Calculations on Cd1 Se2 Si1 in #187 (uniaxial ε_[0001] = -3%, ε⊥ = 0) with DFT (LDA) yield an elastic strain energy of 6.618 meV/atom and a σ (uniaxial, tension positive) of -2.571 GPa.
Calculations on Fe1 O6 Os1 Sr2 in #123 with DFT (LDA) yield a density of states N(E) averaged over approximately EF ± 0.2 eV of 0.484 states/eV per atom, an electron spin polarization in an energy window around EF of 20.80 % and a maximum local spin moment of 3.222 μ_B.
As measured, Fe1 Pd3 (atomically ordered cubic (Cu3Au type), Pm-3m) has a bulk modulus of 183 GPa (high-pressure powder neutron diffraction). Calculations on Fe1 Pd3 in #47 with PET-OMat-S (machine-learned potential) yield a bulk elastic modulus of 133 GPa.
With PBE+U, we obtain for Fe1 K2 O7 P2 in #113 a unit cell dimension a of 8.204 angstrom and a lattice parameter c of 5.633 angstrom.
Calculations on zinc-blende beryllium sulfide (+1.5% strain applied along the [001] axis) with HSE06@PBE yield a calculated lowest direct band-gap energy E_dir of 6.734 eV.
With DFT-PBE, we obtain for C1 Hf1 N4 Ti4 in #160 a formation enthalpy of -1.56 eV/atom.
With SevenNet-l3i5 (machine-learned potential), we obtain for Br6 Cs2 Ge1 Hg1 in #123 ((001)-plane biaxial strain: -2%) an elastic strain energy of 4.331 meV/atom and an avg. in-plane stress (+ = tension) of -0.985 GPa.
With DFT-PBEsol, we obtain for Ca2HfMnBi4 in P-4m2 (+1.5% biaxial strain in the (001) plane) a unit cell dimension a of 4.474 angstrom, a lattice parameter c of 10.90 angstrom, a density ρ of 8.750 g/cm^3, a mean nearest-neighbour (NN) spacing of 3.075 angstrom, a shortest Mn–neighbor distance in the first coordination shell of 2.898 angstrom and a maximum first-shell Mn–neighbour separation r_max of 3.164 angstrom.
Calculations on C2 Nb1 Ta1 in #166 with vdW-DF-cx yield a formation enthalpy of -0.72 eV/atom.
With DFT-PBEsol, we obtain for Fe2 Mo2 Nb1 Sc1 in #44 (+1% strain applied along the [010] axis) a volume per atom of 14.9 A^3/atom.
With PET-OMAD-S (machine-learned potential), we obtain for GaAs (gallium arsenide) (-4.5% strain applied along the [111] axis) a lowest ω_opt(Γ) (< 0 if imaginary) of 260.2 cm⁻¹.
Calculations on Ge3 Sn5 in #8 with DFT-r2SCAN yield a density ρ of 5.548 g/cm^3, a mean nearest-neighbour (NN) spacing of 2.677 angstrom, a unit cell dimension a of 16.37 angstrom, a b-axis lattice constant of 4.396 angstrom, a lattice parameter c of 7.620 angstrom and a ∠(a, c) of the conventional cell of 117.7 degrees.
Calculations on In1 N3 Sc2 in #164 (under 1.5 GPa) with revPBE yield a calculated lowest direct band-gap energy E_dir of 2.172 eV.
With DFT-PBE, we obtain for Al1 Fe2 V1 in #225 (remark: without LO-TO splitting) a top zone-centre optical mode of 375 cm⁻¹.
Calculations on C6 Cr21 Ga2 in #225 with DFT-PBE yield a net magnetic moment μ of 0.04 μB/atom.
Calculations on Pb3ZnTe4 in Cmmm with WC yield a calculated band-gap energy of 0.00 eV.
With PBE+U, we obtain for Cr1 Cu1 O6 Si2 in #21 a formation enthalpy of -2.44 eV/atom.
Calculations on Mg3 O7 Zn4 in #44 ([010], [100] shear strain component = +2.25%) with DFT-PBEsol yield a mean nearest-neighbour (NN) spacing of 1.968 angstrom, a shortest Mg–neighbor distance in the first coordination shell of 1.962 angstrom and a maximum first-shell Mg–neighbour separation r_max of 1.975 angstrom.
In experiments on unstrained Co (P63/mmc), the volume is 11.08 Å³/atom (diffraction). With EAM (force field), we obtain for hcp Co in P63/mmc (+3.6% biaxial strain in the (0001) plane) a volume per atom of 11.7 A^3/atom.
Calculations on Hf1 Mn2 Pd9 in #166 with DFT-PBE yield a maximum local spin moment of 3.960 μ_B.
With DFT-PBEsol, we obtain for As1 Cr2 P1 in #31 a density of states N(E) averaged over approximately EF ± 0.2 eV of 1.061 states/eV per atom, an electron spin polarization in an energy window around EF of 11.30 % and a maximum local spin moment of 0.349 μ_B.
Measurements on unstrained Sb2Te3 (R-3m) find a density of 6.57 g/cm³. Measurements on unstrained Sb2Te3 (tetradymite type, R-3m) find a = 4.264, c = 30.453 Å. Calculations on Sb2Te3 (antimony telluride) in #166 ((0001)-plane biaxial strain: -2%) with PBE+D3(BJ) yield a unit cell dimension a of 4.189 angstrom, a lattice parameter c of 30.46 angstrom, a density ρ of 6.740 g/cm^3, a mean nearest-neighbour (NN) spacing of 3.017 angstrom, a shortest Te–neighbor distance in the first coordination shell of 2.988 angstrom and a maximum first-shell Te–neighbour separation r_max of 3.135 angstrom.
Calculations on a 2D sheet of HfS2 (hafnium disulfide) (ε_biax = +2.25% in plane) with DFT-PBEsol yield an electron affinity of 5.10 eV.
With DFT-r2SCAN, we obtain for cubic lutetium dihydride a lowest ω_opt(Γ) (< 0 if imaginary) of 998.8 cm⁻¹.